Simulation summary

PET-MAD-S 1.6 (machine-learned potential) gives the potassium scandium telluride KScTe₂ [R3̄m] an average volume per atom of 32 Å3/atom.

PBEsol predicts that intermetallic TiWMoAl [F4̄3m] has an elastic tensor component C44 of 99.82 GPa, a Drude plasma energy ħω_p averaged over directions of 3.678 eV, a ρ × λ (directional average) of 11.77 10⁻¹⁶ Ω m² and a ν (Hill average) of 0.398.

Experimentally, B (R-3m) has a = 4.908, c = 12.567 Å (α-rhombohedral). Experimentally, B (phase not stated) has a density of 2.33 g/cm³ (crystalline). PBEsol predicts that α-B [R-3m] has a lattice parameter a of 4.873 Å, a unit-cell edge length c of 12.49 Å, a ρ of 2.516 g/cm³, an average nearest-neighbour interatomic distance of 1.720 Å, a shortest B nearest-neighbour distance of 1.666 Å and a largest B–ligand distance in the first coordination shell of 1.987 Å.

Experiment gives CdSe (P63mc) a volume of 28.05 Å³/atom (diffraction). PBEsol gives zinc-blende cadmium(II) selenide [F4̄3m] an average volume per atom of 28 Å3/atom.

r²SCAN gives intermetallic NbMo₃ [P2/m] (remark: without LO-TO splitting) a highest Γ-point phonon frequency of 260 1/cm.

PET-MAD-S 1.6 (machine-learned potential) gives Ga2AlNAs2 [I-4m2] (remark: without LO-TO splitting) a highest Γ-point phonon frequency of 489 1/cm.

PBEsol predicts that intermetallic PtAgCu₂ [I4̄m2] has a ΔH_f of 0.0 eV atom⁻¹.

Measurements on unstrained C (Fd-3m) find a volume of 5.67 Å³/atom (313 K, diffraction). RPBE gives diamond (carbon) ((001) plane strained biaxially by -1.6%) an average volume per atom of 6 Å3/atom.

Experimentally, SrO (Fm-3m) at ambient pressure has a volume of 17.01 Å³/atom (diffraction). PET-OMAD-S (machine-learned potential) predicts that rock-salt strontium monoxide [Fm3̄m] (at 12 GPa) has an average volume per atom of 15 Å3/atom.

r²SCAN predicts that TiZr2NbN4 [P-6m2] has an elastic tensor component C33 of 583.6 GPa, an elastic tensor component C44 of 104.1 GPa, a ν (Hill average) of 0.274, a longitudinal sound velocity v_l (polycrystalline) of 8.177 km s⁻¹, an aggregate shear-wave velocity V_S of 4.561 km s⁻¹ and an elastic-constant Debye temperature T_D of 679.0 K.

LDA predicts that the strontium lead molybdenum oxide SrPbMo₂O₈ [I4̄] has a longitudinal sound velocity v_l (polycrystalline) of 4.602 km s⁻¹, an aggregate shear-wave velocity V_S of 2.297 km s⁻¹ and an elastic-constant Debye temperature T_D of 318.3 K.

Measurements on unstrained AlN (P63mc) find a transverse speed of sound of 6.27 km/s (ceramic, hot pressed, 1% porosity) and a Debye temperature of 950 K. PBEsol predicts that wurtzite aluminium nitride [P6₃mc] ((0001) plane strained biaxially by -1%) has an aggregate shear-wave velocity V_S of 6.061 km s⁻¹ and an elastic-constant Debye temperature T_D of 921.8 K.

Experimentally, LaPb3 (Pm-3m) at ambient pressure has a volume of 30.16 Å³/atom (diffraction). PET-OMAD-S (machine-learned potential) predicts that LaPb3 [Pm-3m] (at 8 GPa) has an average volume per atom of 26 Å3/atom.

PBEsol gives MgZn2Se3 [I-4m2] an incompressibility of 59 GPa.

vdW-DF predicts that dhcp lanthanum metal has a mean density of states in a window of roughly ±0.2 eV centred on E_F of 1.680 states/eV per atom.

LDA gives intermetallic LaIn₃ [Pm3̄m] a mean density of states in a window of roughly ±0.2 eV centred on E_F of 0.532 states/eV per atom.

PET-OMAD-S (machine-learned potential) predicts that GeSi7 [P3m1] (remark: without LO-TO splitting) has a highest Γ-point phonon frequency of 493 1/cm.

Experimentally, unstrained CdTe (F-43m) has a hole mass of 0.63 m_e. r²SCAN predicts that zinc-blende CdTe [F-43m] (-2.4% biaxial strain in the (001) plane) has a direction-averaged hole mass m_h (harmonic mean) of 0.206 m₀, an E(ε) − E(0) of 5.430 meV per atom and an average of the two in-plane principal stresses (tension taken as positive) of -1.044 GPa.

revPBE predicts that MAX-phase Ti₂AlN ((0001) plane strained biaxially by +2.4%) has a mean density of states in a window of roughly ±0.2 eV centred on E_F of 0.489 states/eV per atom.

PBEsol+D3(BJ) gives the tin cadmium zinc telluride SnCdZnTe₃ [P3m1] a direction-averaged hole mass m_h (harmonic mean) of 0.394 m₀.

In experiments on unstrained Rb (Im-3m), the plasma energy is 3.65 eV (from optical plasma edge, core polarisation neglected). PBE gives Rb (elemental rubidium) [Im3̄m] ((111) plane strained biaxially by +0.8%) a mean density of states in a window of roughly ±0.2 eV centred on E_F of 0.891 states/eV per atom, a mean carrier speed at the Fermi energy of 7.326 10⁵ m/s, a Drude plasma energy ħω_p averaged over directions of 3.785 eV, an ab-plane unscreened plasma frequency of 3.787 eV, an intraband plasma frequency ω_p (E ∥ c) of 3.781 eV and a ρ × λ (directional average) of 25.05 10⁻¹⁶ Ω m².

r²SCAN predicts that TiSiC₂ [P3m1] (+2.25% [112̄0] uniaxial strain) (remark: doubtful: the k-points may have missed a band edge, or a crossing of bands) has a calculated E_g^dir of 1.300 eV.

Experimentally, unstrained Ir (Fm-3m) has a resistivity of 5.3 μΩ cm (298 K, near room temperature). r²SCAN predicts that fcc Ir [Fm-3m] (+3.6% uniaxial strain along [001], other dimensions held) has an electron-phonon resistivity at 300 K of 6 μΩ cm.

SevenNet-l3i5 (machine-learned potential) gives the tin aluminum carbide SnAl₂C₂ [P3̄m1] an elastic tensor component C44 of 4.32 GPa and a ν (Hill average) of 0.374.